First-principles data

We ran r2SCAN meta-GGA on Y2ScB4N (R-3m) and found that its net magnetic moment μ is 0.00 μ_B/atom.

We ran r²SCAN+U on Mn9K6Te4O24 (P-1, No. 2) (remark: the magnetic order is undecided) and found that its net magnetic moment μ is 0.12 μ_B/atom.

When Ni3CdCs4F12 (R-3m, No. 166) is calculated with DFT (PBE), the V/N is 17.6 Å³/atom. In the lab, it shows a volume of 16.70 Å³/atom (diffraction).

When Co4Nb3Sb4 (P-43m, No. 215) is calculated with DFT (PBE), the V/N is 19.0 Å³/atom.

We ran G0W0@r²SCAN on Ba3Ge2O4Te3 (R3m, No. 160) and found that its computed difference between the direct and fundamental G0W0 band gaps without excitonic effects is 0.00 eV.

We ran r2SCAN meta-GGA on TlNa5S4 (I-42d, No. 122) and found that its calculated density is 2.77 g/cm³, its ΔE vs. competing phases is 162 meV atom⁻¹ and its E_coh is 2.84 eV/atom.

When Th3USb5 (P63/mcm) is calculated with r²SCAN+rVV10, the calculated density is 10.12 g/cm³, the E_coh is 5.26 eV/atom and the N(E_F) is 0.646 per eV per atom.

When Hg3Mn2Te2Cl6 (P-3m1) is calculated with r²SCAN+rVV10, the calculated density is 5.33 g/cm³, the ΔE vs. competing phases is 8 meV atom⁻¹ and the E_coh is 2.75 eV/atom.